Computed values

crystal & symmetry & system & experiment & theory & remark & result \\
\hline
CaCdCl$_4$ (calcium cadmium chloride) & C2/m, #12 & freestanding sheet, 1L & - & PBE+D3(BJ) & - & ionization energy 8.1 eV \\
SnSiGe$_2$ & P3m1, #156 & neutral lithium in an interstitial position, supercell of 36 atoms & - & DFT (LDA) & - & density of states within about 0.4 eV of the Fermi level 0.133 states/eV per atom \\
ordered BiSbSe$_{0.5}$S$_{0.5}$Te$_{2}$ & No. 8 & - & - & PET-OMAD-S (machine-learned potential) & - & volume 31 Å³ per atom \\
tetragonal scheelite bismuth vanadate & - & substitutional lead impurity at the bismuth site, on 1 of 4 sublattice sites & - & DFT-r2SCAN & doubtful: it includes the strain energy of another functional's geometry & substitution energy 1.2 eV \\
intermetallic MoRu(11-20) slab & P-6m2, #187 & 8.2 Å thick film & bulk Mo0.5Ru0.5 (alloy): band gap 0 eV (a metal, no gap) & DFT (LDA) & - & theoretical band gap 0.0 eV \\
YCI & C2/m & sheet, 1 layer & - & DFT (LDA) & doubtful: it includes the strain energy of another functional's geometry & formation energy -1.1 eV per atom \\
body-centered cubic tungsten(110) slab & - & 9.0 Å thick film & - & DFT-PBE & - & density of states within about 0.2 eV of the Fermi level 0.761 states/eV per atom \\
Cd$_3$MgZn$_2$Te$_6$ (cadmium magnesium zinc telluride) & P31m, #157 & - & - & DFT-PBEsol & - & formation energy -0.4 eV per atom \\
Sr3P4 & Fdd2 & - & volume 25.90 Å³/atom (diffraction) & DFT-PBEsol & - & volume 25 Å³ per atom \\
Al$_4$N$_3$P & P3m1, #156 & - & - & DFT-PBEsol & without LO-TO splitting & highest zone-center phonon 744 cm⁻¹ \\
wurtzite-stannite Cu2CdGeS4 & Pmn21 & - & band gap 2.0 eV (wurtz-stannite, 300 K, average or recommended value) & HSEsol & - & theoretical widest gap near the Fermi level 1.652 eV; theoretical gap between filled and empty levels 1.652 eV \\
intermetallic Ag$_3$Cu$_3$Sn$_2$ & Pmm2, #25 & - & - & revPBE & doubtful: it includes the strain energy of another functional's geometry & formation energy 0.1 eV per atom \\
Al$_5$GaP$_3$As$_3$ & P31m, #157 & - & - & SevenNet-0 (machine-learned potential) & - & bulk modulus 78 GPa \\
GaAl$_4$As$_5$ (gallium aluminum arsenide) & I-4, #82 & (100) surface, 4.5 Å thick film & - & DFT-PBEsol & - & surface energy 1.3 J/m² \\
CSi7 & Cm & - & - & PET-OMat-S (machine-learned potential) & - & formation energy 0.1 eV per atom \\
ZnHgSTe(11-20) slab & P3m1, #156 & 4.3 Å thick film & - & DFT-r2SCAN & - & electron affinity 3.6 eV \\
VCrPt4 & C2/m & (100) surface, 8.4 Å film & - & DFT-PBE & not the ground state & mean distance to the nearest neighbour 2.645 Å; distance between the film's outermost nuclei 7.106 Å; shortest distance between two atoms 2.619 Å \\
Na4MgTe2Cl2 & I4/mmm & - & - & DFT-r2SCAN & - & formation energy -1.4 eV per atom \\
NiAl (nickel monoaluminide) & P2$_1$3, #198 & - & NiAl (Pm-3m): formation enthalpy -118.5 kJ/mol (298 K) & DFT-PBE & - & formation energy -0.6 eV per atom \\
Ta$_5$Sb$_3$As & Cm, #8 & - & - & revPBE & - & density of states within about 0.4 eV of the Fermi level 0.371 states/eV per atom \\
3C-silicon carbide(110) slab & F-43m, #216 & 9.2 Å slab, dangling bonds saturated with H & - & DFT-r2SCAN & - & distance between the film's outermost nuclei other than H 7.690 Å; shortest distance between two atoms other than H 1.868 Å \\
CsK$_3$Ag$_2$SbBi & Pm, #6 & - & - & DFT (LDA) & - & electron effective mass 0.19 electron masses \\
Al$_3$Sb$_2$As & I-4m2, #119 & - & - & DFT-PBE & - & volume 28 Å³ per atom \\
rutile SnO2 & P42/mnm & (001) surface, 8.1 Å film & SnO2 (P42/mnm): electron affinity 4.3 eV & DFT-r2SCAN & - & electron affinity 5.9 eV \\